RuS₆Ti₃ [R3̄] was studied in r2SCAN+rVV10, where its average volume per atom equals 16.8 Å^3/atom.

Within r2SCAN meta-GGA, Al₂Ge₂O₇ [P2/m] is found to have an average volume per atom of 9.6 Å^3/atom. As measured, Al2Ge2O7 (C2/c) has a volume of 11.39 Å³/atom (diffraction).

Fe₂S₄Zn [I4̄2m] was studied in r2SCAN meta-GGA, where its average volume per atom equals 20.4 Å^3/atom.

Within r2SCAN+U, Cu3O2 [I41/amd] is found to have an average volume per atom of 11.7 Å^3/atom.

marcasite-type NaO₂ was studied in r2SCANh, where its average volume per atom equals 13.1 Å^3/atom. Measurements on it find a volume of 13.53 Å³/atom (diffraction).

Fe₂Ta [Fd3̄m] was studied in r2SCAN meta-GGA, where its average volume per atom equals 13.4 Å^3/atom.

Fe₂Ga₂Te₅ [C2] was studied in r2SCAN+rVV10, where its average volume per atom equals 28.4 Å^3/atom.

CrLi₂NbO₈V₂ [C2/c] was studied in r2SCAN+U, where its average volume per atom equals 10.7 Å^3/atom.

Ir₂O₇W [P2₁/c] was studied in r2SCAN+rVV10, where its average volume per atom equals 11.4 Å^3/atom.

ScGe3As5 [P3m1] was studied in r2SCAN+rVV10, where its average volume per atom equals 22.6 Å^3/atom.

Within r2SCAN+rVV10, AsFeSe₂Ti [Pm] is found to have an average volume per atom of 18.9 Å^3/atom.

Within r2SCAN+U, Ca₄O₅Ti [R3̄m] is found to have an average volume per atom of 13.0 Å^3/atom.